{"compound": "TaW₄Mo", "space_group": "P3̄m1", "method": "WC", "electronic DOS in a window of about ±0.2 eV centered on the Fermi energy [states/eV per atom]": 0.381}
{"compound": "Y₅RuIn₄", "space_group": "P4/mmm", "system": "neutral In monovacancy (12-fold site), 40-atom cell", "method": "r2SCAN meta-GGA", "electronic DOS in a window of about ±0.4 eV centered on the Fermi energy [states/eV per atom]": 0.553}
{"compound": "Ag₂HgGeS₂Te₂", "space_group": "C2", "method": "HSE06 hybrid DFT", "calculated band gap Eg [eV]": 0.76}
{"compound": "Sr-åkermanite (distrontium magnesium disilicate)", "system": "Au incorporated on the Mg sublattice, 1 in 4", "method": "DFT (PBEsol)", "calculated maximum bandgap in the neighbourhood of the Fermi energy [eV]": 2.708, "calculated energy gap between occupied and unoccupied states [eV]": 0.393, "measured": "undoped Sr2MgSi2O7 (P-421m): optical gap = 7.0 eV (roughly, between 10 K and room temperature, from the excitation spectra of Eu²⁺)"}
{"compound": "Ti₅Sn₃", "space_group": "P6₃/mcm", "system": "Bi incorporated on the Sn sublattice, 1 in 12", "method": "DFT (PBEsol)", "ΔE_sub [eV]": 0.64}
{"compound": "MoRu₃Ni₂", "space_group": "Amm2", "method": "PET-OMat-S (machine-learned potential)", "cell volume per atom [A^3/atom]": 13.2}
{"compound": "Cd₅ZnS₂Te₄", "space_group": "P1", "system": "neutral S monovacancy (next to 4 Cd), 24-atom cell, from the pure elements", "method": "BEEF-vdW", "remark": "doubtful: it includes the strain energy of another functional's geometry", "formation enthalpy [eV]": 2.17}
{"compound": "YScN₂", "space_group": "C2", "method": "HSE06 hybrid DFT", "calculated maximum bandgap in the neighbourhood of the Fermi energy [eV]": 1.011, "calculated energy gap between occupied and unoccupied states [eV]": 1.011}
{"compound": "Ca₂IrPd₃Ga₄", "space_group": "C222", "method": "vdW-DF2", "electronic DOS in a window of about ±0.4 eV centered on the Fermi energy [states/eV per atom]": 0.439}
{"compound": "Cu₂PdSiTe₄", "space_group": "I4̄2m", "method": "vdW-DF-cx", "electronic DOS in a window of about ±0.4 eV centered on the Fermi energy [states/eV per atom]": 0.533}
{"compound": "TaZn₃", "space_group": "P6₃/mmc", "system": "(101̄1) face, 9.4 Å film", "method": "DFT (PBEsol)", "electronic DOS in a window of about ±0.2 eV centered on the Fermi energy [states/eV per atom]": 0.619}
{"compound": "Zr₃PdZn₂", "space_group": "P4/mmm", "method": "r2SCAN meta-GGA", "electronic DOS in a window of about ±0.2 eV centered on the Fermi energy [states/eV per atom]": 0.750}
{"compound": "GaAl₂P₃", "space_group": "P3m1", "system": "Ge incorporated on the Ga sublattice (site 2 of 2), 1 in 8", "method": "r²SCAN+D3(BJ)", "remark": "doubtful: the moment doesn't fit the electron count, so bands are partly filled on this k-mesh", "total spin moment per cell [Bohr magnetons]": 0.556, "highest spin moment of any atom [Bohr magnetons]": 0.077}
{"compound": "LaPtPdIn", "space_group": "P6̄m2", "method": "r2SCAN meta-GGA", "calculated band gap Eg [eV]": 0.00}
{"compound": "LaRhP", "space_group": "I41md", "method": "vdW-DF-cx", "electronic DOS in a window of about ±0.2 eV centered on the Fermi energy [states/eV per atom]": 0.567}
{"compound": "CaNiO₃", "space_group": "R3̄c", "method": "r2SCAN meta-GGA", "unit-cell edge length a [angstrom]": 5.300, "lattice parameter c [angstrom]": 12.38, "volumetric mass density [g/cm³]": 4.854, "average nearest-neighbour interatomic distance [angstrom]": 1.961, "shortest nearest-neighbor distance [angstrom]": 1.885}
{"compound": "Hf6C3N2O", "space_group": "C2/m", "system": "(100) surface, 6.8 Å film", "method": "DFT-LDA", "electronic DOS in a window of about ±0.2 eV centered on the Fermi energy [states/eV per atom]": 0.233}
{"compound": "Sn₃Si₁₃", "space_group": "Cm", "system": "neutral Si monovacancy (site 12 of 13), 48-atom cell", "method": "DFT (PBEsol)", "largest host-atom relaxation distance [angstrom]": 2.050}
{"compound": "Ta₄TiC₅", "space_group": "Immm", "system": "(0 1 0) face, 8.8 Å film", "method": "GAM", "work function φ [eV]": 3.43}
{"compound": "BiInSe₃", "space_group": "Pnma", "system": "(1 0 0) face, 4.9 Å film", "method": "WC", "valence band maximum below the vacuum level [eV]": 5.56}
{"compound": "bismuthinite (Bi2S3)", "space_group": "Pnma", "method": "TPSS", "hole effective mass (harmonic mean over directions) [mₑ]": 2.449}
{"compound": "Au3SbBi2", "space_group": "Cmcm", "system": "(100) surface, 20.4 Å film", "method": "DFT (PBEsol)", "electronic DOS in a window of about ±0.2 eV centered on the Fermi energy [states/eV per atom]": 0.447}
{"compound": "Ba3Ca3As4P2", "space_group": "R32", "method": "DFT (PBEsol)", "cell volume per atom [A^3/atom]": 29.6}
{"compound": "Cd₃HgS₃Se", "space_group": "Cm", "method": "r2SCAN meta-GGA", "hole effective mass (harmonic mean over directions) [mₑ]": 0.268}